Task: estimate the r2SCAN result for NbAs (No. 109) (-2% biaxial strain in the (110) plane) (remark: without LO-TO splitting).
Answer: highest zone-center phonon 291 cm⁻¹
Experimentally, NbAs (I41md) has a highest zone-centre phonon of 268 cm⁻¹ (at room temperature, by Raman spectroscopy, on a single crystal).

Q: What does HSE06+D3 give for Mg₂Al₂Te₄Se (No. 164) (+1% uniaxial strain along [1-100], other dimensions held) (remark: doubtful: the run may have ended in a false, metastable or unconverged electronic or spin state; without LO-TO splitting)?
A: The highest zone-center phonon is 420 cm⁻¹.

Q: What does PBEsol give for Mg₂Zn₃Se₃Te₂ (No. 160) (remark: without LO-TO splitting)?
A: The highest zone-center phonon is 315 cm⁻¹.

Task: estimate the PBEsol result for Ti₂RuCu (No. 225) (remark: without LO-TO splitting).
Answer: highest zone-center phonon 257 cm⁻¹